According to PBEsol, KTlSO4 (Pnma) has a formation energy from the elements of -1.6 eV per atom.
At the r²SCAN level, trigonal Cu3Mg4Si2 (P312) shows a formation energy from the elements of -0.1 eV per atom.
According to r2SCAN+rVV10, hexagonal Bi3Zr2Mg3 (P63/mcm) has a formation energy from the elements of -0.2 eV per atom.
According to r2SCAN+rVV10, monoclinic MoWO6 (P21/c) has a formation energy from the elements of -2.2 eV per atom.
At the PBEsol level, Na3Mg2NbO6 (C2/m) shows a formation energy from the elements of -2.4 eV per atom.
According to r²SCAN, rhombohedral Ir8Sr3K (R32) has a formation energy from the elements of -0.2 eV per atom.
At the r²SCAN level, hexagonal TaBe4N4 (P63/mmc) shows a formation energy from the elements of -1.1 eV per atom.
At the r²SCAN level, monoclinic SnO5S (C2/c) shows a formation energy from the elements of -1.5 eV per atom.
According to r²SCAN, hexagonal Sc15RbO4 (P-6m2) has a formation energy from the elements of -1.2 eV per atom.
According to HSE06, ilmenite-type MgSnO3 (R-3) (no spin) has a formation energy from the elements of -2.1 eV per atom.
At the r2SCAN+U level, trigonal CsMoS2O8 (P-3) shows a formation energy from the elements of -1.9 eV per atom.
At the r2SCAN+rVV10 level, monoclinic Ga2Cu9Pt3IrNi (Pm) shows a formation energy from the elements of -0.2 eV per atom.
According to r²SCAN, orthorhombic AlFe7B6 (Amm2) has a formation energy from the elements of -0.3 eV per atom.
According to r²SCAN, monoclinic Hf2LaNaS6 (C2/m) has a formation energy from the elements of -1.9 eV per atom.
At the r2SCAN+rVV10 level, CsHf2Te3Se (R-3m) shows a formation energy from the elements of -1.2 eV per atom.
According to r²SCAN, triclinic BaPbAl4O14B4 (P-1) has a formation energy from the elements of -2.8 eV per atom.
According to r2SCAN+rVV10, orthorhombic AlGa2InO6 (Pna21) has a formation energy from the elements of -2.4 eV per atom.
According to r²SCAN, omega-zirconium (P6/mmm) has a formation energy from the elements of 0.0 eV per atom.
At the r2SCAN+rVV10 level, monoclinic ReBe3O3N2H (Pm) shows a formation energy from the elements of -1.9 eV per atom.
According to r²SCAN, monoclinic Zr5ThC5N (P21/m) has a formation energy from the elements of -1.1 eV per atom.
At the r²SCAN level, Cs2NdTbTe4 (P2/c) shows a formation energy from the elements of -1.7 eV per atom.
At the r²SCAN level, CsCl-type GaRh shows a formation energy from the elements of -0.7 eV per atom. In the lab, it shows a formation enthalpy of -146.4 kJ/mol (powder, high-temperature direct synthesis calorimetry).
At the r2SCAN+rVV10 level, monoclinic Al16Zn8MnW6V (Pm) shows a formation energy from the elements of -0.2 eV per atom.
According to r2SCAN+rVV10, Cd3SnTe5 (P1) has a formation energy from the elements of -0.4 eV per atom.